Calculated properties

With optPBE-vdW, we obtain for PbB2SnO6 [R-3] (+1% uniaxial strain along [0001]) a calculated Eg^dir of 3.704 eV. Calculations on Zn5S2SeTe2 [Cm] (+2% biaxial strain in the (001) plane) with GW (G0W0 from r²SCAN) yield a calculated Eg^dir of 2.251 eV. Calculations on B₄P₃N [Imm2] ((010) in-plane biaxial strain of +1%) with r²SCAN+rVV10 yield a calculated Eg^dir of 0.882 eV. With PBE0-1/3, we obtain for ordered Mg₀.₅Cd₀.₅SiAs₂ [I4̄] (-1.2% strain applied along the [110] axis) a calculated Eg^dir of 3.017 eV. Calculations on ordered Mg₀.₅Hg₀.₅Te₀.₅Se₀.₅ [Cm] with DFT (LDA) yield a calculated Eg^dir of 0.671 eV. With BEEF-vdW, we obtain for ordered In₀.₂₅Al₀.₇₅Sb [P4̄3m] a calculated Eg^dir of 0.739 eV. Calculations on ordered SrS₀.₂₅Se₀.₇₅ [Cmmm] with DFT-HSE06 yield a calculated Eg^dir of 3.159 eV. Calculations on Al₂Ga₂P₂BiSb [Pmm2] with DFT-HSE06 yield a calculated Eg^dir of 0.630 eV, a Hill shear modulus of 39.20 GPa, a Young's modulus E in the Hill approximation of 98.02 GPa, a Poisson's ratio (Voigt–Reuss–Hill average) of 0.250, a vL (polycrystal) of 4.923 km/s and an aggregate shear-wave velocity VS of 2.842 km/s. When unstrained LiO (P63/mmc) is measured, the optical gap is 3.0 eV (powder, 295 K, UV/Vis diffuse reflectance). Calculations on lithium peroxide [P6̄m2] (+4.5% [0001]/[112̄0] shear strain) with r²SCAN0 yield a calculated Eg^dir of 5.840 eV. With AK13, we obtain for Na₂KP [Pmmn] ((001) in-plane biaxial strain of +1.5%) a calculated Eg^dir of 3.225 eV. Calculations on ZnAl2HfO6 [R3] with QSGW yield a calculated Eg^dir of 7.539 eV. With DFT-HSE06, we obtain for LuAsS2 [Cm] a calculated Eg^dir of 1.942 eV. With GLLB-SC, we obtain for zinc blende Si₀.₅Ge₀.₅ ((110) in-plane biaxial strain of -1%) a calculated Eg^dir of 2.300 eV. With DFT-HSE06, we obtain for BiSr₄Te₂Br [I4/mmm] a calculated Eg^dir of 1.666 eV. With DFT-HSE06, we obtain for Be₄Se₃O [Amm2] a calculated Eg^dir of 1.851 eV. With DFT-HSE06, we obtain for ordered Ba₀.₅Sr₀.₅SO₄ [R3̄] (10 GPa) a calculated Eg^dir of 8.605 eV. With DFT-PBEsol, we obtain for ordered Sn₀.₁₂₅Ge₀.₂₅Si₀.₆₂₅ [P4̄2m] (+1% strain applied along the [001] axis) (remark: doubtful: the gap is so narrow that the bands may be crossed or inverted) a calculated Eg^dir of 0.114 eV. Calculations on AuAlS2 [Pccm] with r²SCAN+D3(BJ) yield a calculated Eg^dir of 2.077 eV. With evGW0@r²SCAN, we obtain for ordered TlCd₀.₅Zn₀.₅F₃ [Fm3̄m] a calculated Eg^dir of 7.203 eV. With HISS+SOC, we obtain for hexagonal Sb₂Te [P3̄m1] (under biaxial strain of +3% in the (0001) plane, other dimensions fixed) (remark: doubtful) a calculated Eg^dir of 0.418 eV. When CaF2 (Fm-3m) is measured, the smallest direct gap is 12.1 eV (far-UV reflectance). With MS-PBEl, we obtain for calcium fluoride [Pnma] a calculated Eg^dir of 8.155 eV. Calculations on Zn₄SnS₅ [Imm2] with DFT-HSE06 yield a calculated Eg^dir of 1.721 eV. With HISS, we obtain for mohite (dicopper tin trisulfide) (9 GPa) a calculated Eg^dir of 1.585 eV. Calculations on HgCa₂P₂ [I4/mmm] with DFT-r2SCAN yield a calculated Eg^dir of 1.167 eV.